Simulation summary

Mg2Zn3CdO6 [Cm]; PBEsol; lattice constant a 12.05 Å; lattice constant b 3.302 Å; lattice constant c 7.808 Å; density 5.007 g/cm³; mean distance to the nearest neighbour 1.987 Å; β of the conventional cell 104.6 °
chromium(III) oxychloride, atomically thin sheet; PBEsol; energy of formation -1.61 eV per atom
In4S2SeTe [#156]; rSCAN; computed smallest direct gap 0.403 eV
YAlN2 [P3m1], -2.4% biaxial strain in the (0001) plane; PBE; computed band gap 2.08 eV
InCu3O2 [R-3m], -0.8% biaxial strain in the (0001) plane; PBEsol; strain normal to the (0001) plane 0.894 %
rock-salt zinc(II) oxide [#225], biaxially strained by +0.5% in the (001) plane; r2SCAN+D3(BJ)-ATM; lowest optical phonon at the zone centre (negative if imaginary) 230.0 cm⁻¹
chromium(III) telluride [#148]; PBEsol; density of states within about 0.2 eV of the Fermi level 0.342 states/eV per atom; spin polarisation near the Fermi level 70.71 %; largest spin moment on one atom 2.981 μB [observed: Cr2Te3 (P-31c): ordered moment 2.78 μB (for Cr, the largest of three Cr sites, by neutron scattering, on a single crystal)]
Bi3SbSe6, atomically thin sheet; HSE03 (remark: doubtful); ionization potential 5.97 eV
barium hafnium sulfide [#194]; r2SCAN; hole mass (harmonic mean over directions) 0.980 m_e
Fe3Mn [#123]; PBEsol; net moment 1.80 μB per atom
tricalcium tungstate [#148], at p = 4 GPa; PBEsol (remark: without LO-TO splitting); top optical phonon 818 cm⁻¹ [observed: Ca3WO6 (P21/c) at ambient pressure: highest zone-centre phonon 810 cm⁻¹ (polycrystal, Raman)]
CaPb [P4/mmm]; PBEsol; density of states within about 0.4 eV of the Fermi level 0.419 states/eV per atom